[LDA] tetragonal ordered Ba0.5Sr0.5Cl2 [P4/mmm], (110) biaxial strain, ε = +1.6%: volume = 28.4 Å³ per atom
[r2SCAN] trigonal Nb3TiSi2Sn2 [P3m1]: volume = 19.1 Å³ per atom
[r2SCAN] orthorhombic HfTiRh6In4 [Amm2], (001) biaxial strain, ε = -2%: volume = 16.0 Å³ per atom
[r2SCAN] tetragonal Ba4Hf3S10 [I4/mmm]: volume = 25.9 Å³ per atom
[r2SCAN] cubic VMnFeMg [P-43m] (remark: doubtful): volume = 15.0 Å³ per atom
[GFN1-xTB (tight binding)] Ru7Pt [Fmm2]: volume = 14.5 Å³ per atom
[r2SCAN] tetragonal Cu2GeAs2 [I-42d]: volume = 18.6 Å³ per atom
[PET-OMat-S (machine-learned potential)] orthorhombic Cs2RbTaS2Se2 [Fmm2]: volume = 39.5 Å³ per atom
[LDA] orthorhombic K2AgCl [Cmcm]: volume = 30.4 Å³ per atom
[r2SCAN+D3(BJ)] simple cubic arsenic: volume = 19.3 Å³ per atom [measured: As (R-3m): volume = 21.52 Å³/atom (299 K, diffraction)]
[r2SCAN] rhombohedral NiCu2Sn4 [R-3m]: volume = 19.5 Å³ per atom
[LDA] orthorhombic bromine [Cmce]: volume = 25.6 Å³ per atom [measured: volume = 32.57 Å³/atom (123 K, diffraction)]
[CHGNet 0.3.0+D3(BJ) (machine-learned potential)] laitakarite (Bi4Se3) [R-3m], +1% biaxial strain in the (10-10) plane: volume = 29.9 Å³ per atom [measured: unstrained Bi4Se3 (R-3m): volume = 30.08 Å³/atom (diffraction)]
[PBEsol] trigonal Ga3Sc4BN8 [P3m1]: volume = 12.2 Å³ per atom
[Stillinger-Weber (force field)] triclinic Hg2Zn3Se2STe2 [P1], Cm-type order, 54% pairs of dissimilar atoms: volume = 26.3 Å³ per atom
[MACE-MPA-0+D3(BJ) (machine-learned potential)] monoclinic SrCa3SiGe [Cm]: volume = 27.7 Å³ per atom
[BLYP] hexagonal CrAu3 [P63/mmc], ↑↑ spin arrangement: volume = 18.9 Å³ per atom
[PET-OMAD-S (machine-learned potential)] Ca3YPt4 [I4/mmm], -0.75% uniaxial strain along [001]: volume = 20.2 Å³ per atom
[HSE06] NbAs2 [C2/m], +2.4% biaxial strain in the (001) plane: volume = 18.3 Å³ per atom [measured: unstrained NbAs2 (C2/m): volume = 18.01 Å³/atom (295 K, diffraction)]
[HSE12] trigonal Pd2AuAgSn4 [P-3m1]: volume = 21.3 Å³ per atom
[r2SCAN] rhombohedral BaCa2Al2Ga2 [R-3m]: volume = 27.3 Å³ per atom
[vdW-DF-C09] EuGe2-type barium disilicide, uniaxial strain ε = -0.8% along [11-20]: volume = 25.0 Å³ per atom [measured: unstrained BaSi2 (P-3m1): volume = 25.20 Å³/atom (diffraction)]
[MACE-MPA-0+D3(BJ) (machine-learned potential)] rhombohedral ordered GaSe0.5S0.5 [R3m], R3m-type order, 33% pairs of dissimilar atoms: volume = 23.7 Å³ per atom
[r2SCAN] rhombohedral Ba3ZnSe4 [R-3c]: volume = 32.8 Å³ per atom
[rVV10] C18H12N2S2 [C2]: volume = 10.7 Å³ per atom [measured: volume = 11.02 Å³/atom (100 K, diffraction)]
[r2SCAN] triclinic FeRh2S4 [P-1], uniaxial strain ε = +1% along [001]: volume = 16.7 Å³ per atom
[r2SCAN] AuZn2Sn [P4/mmm]: volume = 18.7 Å³ per atom
[optPBE-vdW] ScCo2Ga4 [R-3m]: volume = 15.1 Å³ per atom
[PBEsol] orthorhombic IrCo2Cu2Al [Imm2]: volume = 12.2 Å³ per atom
[MACE-MPA-0 (machine-learned potential)] tetragonal Sr4Bi2S [I4/mmm]: volume = 38.5 Å³ per atom
[HSE06] rhombohedral BaMg2As2O8 [R-3]: volume = 13.3 Å³ per atom
[SevenNet-l3i5 (machine-learned potential)] rhombohedral ordered Cd0.5Zn2.5Ga2 [R-3m]: volume = 17.7 Å³ per atom